Simulation summary

[PBE+D3(BJ)] calcite-type LuBO3: volume = 11 Å³ per atom; vs experiment: volume = 11.31 Å³/atom (diffraction)
[PBE+D3(BJ)] InGa3Te4 (space group P3m1), -1% uniaxial strain parallel to [1-100]: elastic strain energy = 0.619 meV atom⁻¹, tension-positive uniaxial stress = -0.600 GPa
[PBE] WIr2Al (space group Fm-3m): formation energy = -0.1 eV atom⁻¹
[PBE] TaVO4 (space group Cmmm): density of states within about 0.2 eV of the Fermi energy = 0.516 states/eV per atom, degree of spin polarisation around E_F = 94.57 %
[MACE-MPA-0 (machine-learned potential)] SrFe2HfO6 (space group R3), +1% biaxial strain in the (0001) plane: volume = 12 Å³ per atom
[PBE+D3(BJ)] TaMoS2Se2 (space group P-6m2): theoretical density = 7.183 g cm⁻³, mean distance to the closest neighbouring atom = 2.496 angstrom, unit-cell parameter a = 3.290 angstrom, lattice parameter c = 12.31 angstrom, ⟨d⟩ from the Ta site to its 6 NNs = 2.464 angstrom
[r²SCAN] MnFe2Ni9 (space group Cmmm), at 9 gigapascals: density of states within about 0.4 eV of the Fermi energy = 0.523 states/eV per atom, degree of spin polarisation around E_F = -45.84 %, max. atomic spin moment m_s = 3.542 μB
[SevenNet-0 (machine-learned potential)] tetragonal NbRu, -1% uniaxial strain parallel to [110]: lowest zone-center optical phonon frequency (negative if imaginary) = -44.16 cm-1
[MEAM (force field)] MnFe3 (space group Pm-3m), +1.5% isotropic strain within the (001) plane: volume = 12 Å³ per atom
[PBE] Cu2ScAlO4 (space group P-3m1): transverse wave speed c_T in a polycrystalline solid = 3.416 km/s, θ_D from the mean sound velocity = 502.7 K
[LDA] Ru2FeSi (space group Fm-3m): formation energy = -0.3 eV atom⁻¹
[PBEsol] TaNbIn2Se4 (space group P-6m2), at 1.5 gigapascals: unit-cell parameter a = 3.363 angstrom, lattice parameter c = 36.50 angstrom, theoretical density = 7.609 g cm⁻³, mean distance to the closest neighbouring atom = 2.643 angstrom, distance from indium to the closest atom in its first coordination shell = 2.871 angstrom, d_max from In to its first coordination shell = 2.906 angstrom
[r²SCAN] HfTiC2 (space group R-3m), -0.75% biaxial strain in the (0001) plane: ε_⊥ (normal to the (0001) plane) = 0.382 %
[PBEsol] In2AlSb2As (space group Imm2): theoretical density = 5.253 g cm⁻³, mean distance to the closest neighbouring atom = 2.613 angstrom, unit-cell parameter a = 4.398 angstrom, unit-cell parameter b = 13.28 angstrom, lattice parameter c = 6.226 angstrom, ⟨d⟩ from the Al site to its 4 NNs = 2.597 angstrom
[PBE0] petedunnite (CaZnSi2O6) (space group C2/c): computed min. direct gap = 7.097 eV
[PBE] MnFeCo (space group I4mm): formation energy = 0.1 eV atom⁻¹